First-principles data

With rSCAN, we obtain for Ag₂Pd₅Te [I4mm, no. 107] (+2.4% [001] uniaxial strain) a calculated bandgap of 0.00 eV.
With vdW-DF3-opt1, we obtain for cubic YOH [F4̄3m, no. 216] a V/N of 12.1 A^3/atom.
With r2SCAN, we obtain for InSc₂Se [P6₃/mmc, no. 194] a single-crystal elastic constant C33 of 127.7 GPa, a single-crystal elastic constant C44 of 61.53 GPa, a Poisson's ratio (Voigt–Reuss–Hill average) of 0.256, a longitudinal wave speed cL in a polycrystal of 5.029 km s⁻¹, a speed of sound (shear waves, polycrystal) of 2.879 km s⁻¹ and a Debye temperature ΘD from the average sound velocity of 336.9 K.
With HSE06+BSE, we obtain for AlSiO₃ [P3̄1m, no. 162] (+2% [11̄00] uniaxial strain) a first bright exciton energy EX of 5.771 eV and a n at 589 nm including e–h interaction of 1.848.
Calculations on Ta₃B₂ [P4/mbm, no. 127] ((110) in-plane biaxial strain of -4.5%, no out-of-plane cell relaxation) with r2SCAN yield an average DOS within approximately ±0.2 eV of the Fermi level of 0.236 states/eV per atom, a strain-induced change in total energy of 116.2 meV/atom and an average in-plane stress (σxx + σyy)/2 (tensile > 0) of -36.42 GPa.
With WC, we obtain for GaHf₄GeB₂ [P6̄m2, no. 187] an average DOS within approximately ±0.2 eV of the Fermi level of 0.511 states/eV per atom.
Calculations on Cu₄AgPt₃ [Pmm2, no. 25] (-2% [010] uniaxial strain) with PBEsol yield a V/N of 13.5 A^3/atom.
Calculations on TiFeN [P4/nmm] with r2SCAN yield a single-crystal elastic constant C13 of 115.6 GPa, a single-crystal elastic constant C33 of 372.9 GPa, a single-crystal elastic constant C44 of 134.9 GPa, a highest spin magnetic moment among all atomic sites of 2.757 μ_B, a Poisson's ratio (Voigt–Reuss–Hill average) of 0.223 and a longitudinal wave speed cL in a polycrystal of 8.004 km s⁻¹.
With PBEsol, we obtain for AgRbBr₃ [I4/m, no. 87] (+3% [100] uniaxial strain) a lattice parameter c of 10.55 angstrom, a mass per unit volume of 4.768 g cm⁻³, a mean nearest-neighbour (NN) spacing of 2.790 angstrom, a min. Rb–1NN distance of 3.628 angstrom, a maximum first-shell Rb–neighbour separation r_max of 3.893 angstrom and an average strain perpendicular to the loading direction of -1.098 %.
Calculations on WAs2 [Cmc21] with PBEsol yield a heat of formation of -0.05 eV/atom.
With MS-PBEl, we obtain for FeCuLuBaO₅ [P4mm, no. 99] (ε = +1.5% along [110], all other strain components zero) (remark: not the ground state) a magnetic moment of 0.54 μ_B/atom.
Calculations on Sn₂Pt₅ [P4/mmm, no. 123] with PBEsol yield a V/N of 17.3 A^3/atom.
Calculations on B4AlP3As2 [Imm2] with PET-OMAD-S (machine-learned potential) yield a Debye temperature ΘD from the average sound velocity of 663.2 K.
Calculations on ZnRh₂Nb [Fm3̄m, no. 225] with MACE-MPA-0 (machine-learned potential) yield a heat of formation of -0.48 eV/atom.
Calculations on Na₂CsP [Fm3̄m, no. 225] with LDA yield a hole conductivity effective mass (directional harmonic mean) of 0.274 m_0, a shear modulus (VRH average) of 4.70 GPa, a VRH Young's modulus of 13.29 GPa, a single-crystal elastic constant C11 of 52.06 GPa and a single-crystal elastic constant C12 of 12.61 GPa.
With PBEsol, we obtain for rocksalt yttrium monoselenide [Fm3̄m, no. 225] (ε = +1.6% along [001], all other strain components zero) an average DOS within approximately ±0.2 eV of the Fermi level of 0.497 states/eV per atom, a mean magnitude of the group velocity on the Fermi surface of 8.325 10⁵ m/s, a strain-induced change in total energy of 3.362 meV/atom and a uniaxial stress (+ tensile, − compressive) of 3.131 GPa.
With PBEsol+DMFT, we obtain for MnMg₆As₂ [P6̄2m, no. 189] (P6̄2m configuration, 42% heteroatomic pairs) (remark: not the ground state) a long-time d-shell moment in the paramagnet (maximum over sites) of 2.988 μ_B and an instantaneous d-shell moment (maximum over sites) of 3.172 μ_B.
Calculations on Al₃AgPtCo [I4/mmm, no. 139] with r2SCAN yield an average DOS within approximately ±0.4 eV of the Fermi level of 0.217 states/eV per atom, a spin polarisation of the electronic states near the Fermi level of 10.70 % and a highest spin magnetic moment among all atomic sites of 1.331 μ_B.
Calculations on Mo4GaTe4Se4 [F-43m] (+1.5% biaxial strain in the (001) plane, other dimensions held) with PBEsol (remark: doubtful: the smearing may have much effect on the result) yield a magnetic moment of 0.06 μ_B/atom.
Calculations on PbZrSn₂O₆ [P4mm, no. 99] with HSE06 yield a calculated smallest valence-to-conduction band gap at the same k-point of 3.341 eV.
Calculations on Pt2Au [Fd-3m] with SCAN+rVV10 yield an average DOS within approximately ±0.2 eV of the Fermi level of 0.524 states/eV per atom.
When SnAu (P63/mmc) is measured, the volume is 22.35 Å³/atom (diffraction). With PBEsol, we obtain for SnAu [P4/mmm, no. 123] a V/N of 21.2 A^3/atom.
Calculations on WNi5PtCu5 [Cm] (at 2.5 GPa) with PBEsol yield an average DOS within approximately ±0.4 eV of the Fermi level of 0.607 states/eV per atom.
Calculations on AuRbC₂ [P4₂/mmc, no. 131] with SevenNet-0 (machine-learned potential) yield a V/N of 28.2 A^3/atom.